Calculated properties

Ni₇AlSb₂As₂ (space group I4/mmm, No. 139) was studied in DFT (r2SCAN), where its resistivity–mean free path product along the worst axis equals 57.1 ×10⁻¹⁶ Ω m².
Within DFT (r2SCAN), hafnium nickel phosphide (Hf₂Ni₁₂P₇) (space group P-6, No. 174) is found to have an interband ε_2 at 3 eV of 13 and an interband ε_2 at 5 eV of 7.2.
intermetallic MgAu₂Ga (space group P6₃/mmc, No. 194) was studied in DFT (r2SCAN), where its N(E_F) including spin-orbit coupling equals 0.22 per eV per atom.
Within hybrid DFT (HSE06), InSbSe₃ (space group Pnma, No. 62) is found to have a computed E_g^dir of 1.78 eV, a computed band gap with SOC of 1.55 eV and a computed direct band gap with SOC of 1.71 eV. Measurements on it find a band gap of 0.92 eV (optical measurement).
Ag₂SbTeS₄ (space group C2/c, No. 15) was studied in DFT (r2SCAN), where its n(Ag 4d) per atom summed over filled states equals 9.8, its barycentre of the filled part of the Ag 4d band referenced to the Fermi energy equals -3.80 eV, its n(Sb 5s) per atom summed over filled states equals 1.9, its barycentre of the filled part of the Sb 5s band referenced to the Fermi energy equals -8.74 eV, its n(Sb 5p) per atom summed over filled states equals 2.3 and its n(Te 5s) per atom summed over filled states equals 2.0.
Within r2SCAN+rVV10, Y₆Sb₂AsSe₃ (space group C2/m, No. 12) is found to have an abs. cross section per particle volume (small sphere in water, 400–700 nm) of 12 μm²/μm³ and an abs. cross section per particle volume (small sphere in water, 700–1350 nm) of 20 μm²/μm³.
Within r2SCAN+U shifted to the HSE06 gap, manganese chromium vanadium oxide (MnCrVO₄) (space group Imma, No. 74) is found to have an a-axis refractive index at 589 nm of 2.30, a RI at 589 nm (along b) of 2.15 and a refractive index along the c axis at 589 nm of 2.12.
intermetallic Pd₁₂Pt₃Zn (space group P4/mmm, No. 123) was studied in DFT (r2SCAN), where its ⟨q_Bader⟩(Pd) equals 0.01 e, its ⟨q_Bader⟩(Pt) equals -0.22 e and its ⟨q_Bader⟩(Zn) equals 0.58 e.